DFT results

HSE06 run on Sr2BrClI2 [Cm] finished: calculated band gap Eg = 5.09 eV
B3PW91 run on La2TeSeCl2 [Pmm2] finished: calculated band gap Eg = 3.40 eV
HSE06 run on MnIn2 [#123] finished: calculated band gap Eg = 0.00 eV
revPBE0 run on N [#15], uniaxially strained by -1% along [001] finished: calculated band gap Eg = 10.41 eV; vs experiment: N2 (Pa-3): optical gap = 8.5 eV (film, 6 K, VUV absorption)
DD-RSH-CAM run on AgCNS [C2/c] finished: calculated band gap Eg = 4.47 eV; vs experiment: AgCNS (C2/c): band gap = 3.4 eV (powder, nanostructure, diffuse reflectance)
AM05 run on NaScCu2Cl6 [R-3] finished: calculated band gap Eg = 2.01 eV
BEEF-vdW run on MoCo [#123], (001) plane strained biaxially by -2% finished: calculated band gap Eg = 0.00 eV
HSE06 run on Cu2Ge3S2Se3 [R3m], at 0.5 GPa finished: calculated band gap Eg = 0.00 eV
evGW0@r²SCAN run on BaBO3 [#1] finished: calculated band gap Eg = 6.08 eV
r²SCAN+D3(BJ)-ATM run on B6AsP3Sb2 [#1] finished: calculated band gap Eg = 0.79 eV
DD-PBE0 run on beta-BeO, (001)-plane biaxial strain: +2.4%, cell clamped out of plane finished: calculated band gap Eg = 10.21 eV; vs experiment: unstrained BeO (wurtzite, P63mc): band gap = 10.6 eV
LC-ωPBE run on wurtzite CdS [P63mc], +2% uniaxial strain along [0001] finished: calculated band gap Eg = 6.98 eV; vs experiment: unstrained CdS (P63mc): band gap = 2.58 eV (at 1.3 K)
SCAN run on Zn6S5O [#6] finished: calculated band gap Eg = 1.33 eV
PBEsol+SOC run on BAl4As4Sb [#119] finished: calculated band gap Eg = 0.21 eV
DD-PBE0 run on CdSiF6 [R-3], +2% biaxial strain in the (10-10) plane, other dimensions held finished: calculated band gap Eg = 11.49 eV
PBEsol run on LiNi2Au9 [#164], at the lattice parameters of LiPd2Au9 finished: calculated band gap Eg = 0.00 eV